DFT results

Experimentally, AlSb (F-43m) has a band gap of 1.6 eV (300 K).
Q: What does rev-vdW-DF2 give for AlSb (I-4m2, #119)?
A: The computed bandgap is 0.00 eV.

Task: estimate the GGA-PBEsol result for Ni2Pt3Ru (C2/m, #12).
Answer: computed bandgap 0.00 eV

Experimentally, MoSeS (P3m1) has an optical gap of 1.78 eV (film, 1 layer, 0 K, photoluminescence of the neutral exciton).
Task: estimate the HSE06@PBE result for a sheet of MoSeS (P-3m1) (2 layers).
Answer: computed bandgap 1.71 eV

Task: estimate the r²SCAN result for Ge4SSnTe4 (R3m, #160).
Answer: computed bandgap 0.50 eV

Experimentally, bulk Si (4-layer polytype, P63/mmc) has a band gap of 1.2 eV (optical transmission).
Task: estimate the GGA-PBE result for a hexagonal diamond Si(10-10) slab (P6_3/mmc, #194) (H-passivated thin film, t = 6.7 Å).
Answer: computed bandgap 1.07 eV

Q: What does DFT-LDA give for Y2TaNbO8 (P1)?
A: The computed bandgap is 2.71 eV.

Experiment gives bulk Ga0.2In0.8Sb (alloy, F-43m) a band gap of 0.23 eV (polycrystal, 300 K, electrical and optical).
Task: estimate the r²SCAN result for the (100) surface of In4GaSb5 (I-4m2) (4.6 Å film).
Answer: computed bandgap 0.99 eV

Task: estimate the vdW-DF-cx result for a HfO4W(100) slab (I-4m2, #119) (film 6.0 angstroms in thickness).
Answer: computed bandgap 0.00 eV

Task: estimate the GGA-PBE result for an AlAsIn2Sb2(010) slab (Imm2, #44) (film 13.3 angstroms in thickness).
Answer: computed bandgap 0.55 eV

Q: What does GGA-PBE give for a (001) film of Hg (~8 Å thick) (remark: doubtful)?
A: The computed bandgap is 1.44 eV.

Experimentally, bulk BiY (Fm-3m) has a band gap of 0 eV (metallic, no gap).
Q: What does r2SCAN+rVV10 give for a rocksalt BiY(001) slab (Fm-3m, #225) (film 19.0 angstroms in thickness)?
A: The computed bandgap is 0.00 eV.

Q: What does GGA-PBE give for NbScSi2 (Pmc2_1, #26)?
A: The computed bandgap is 0.00 eV.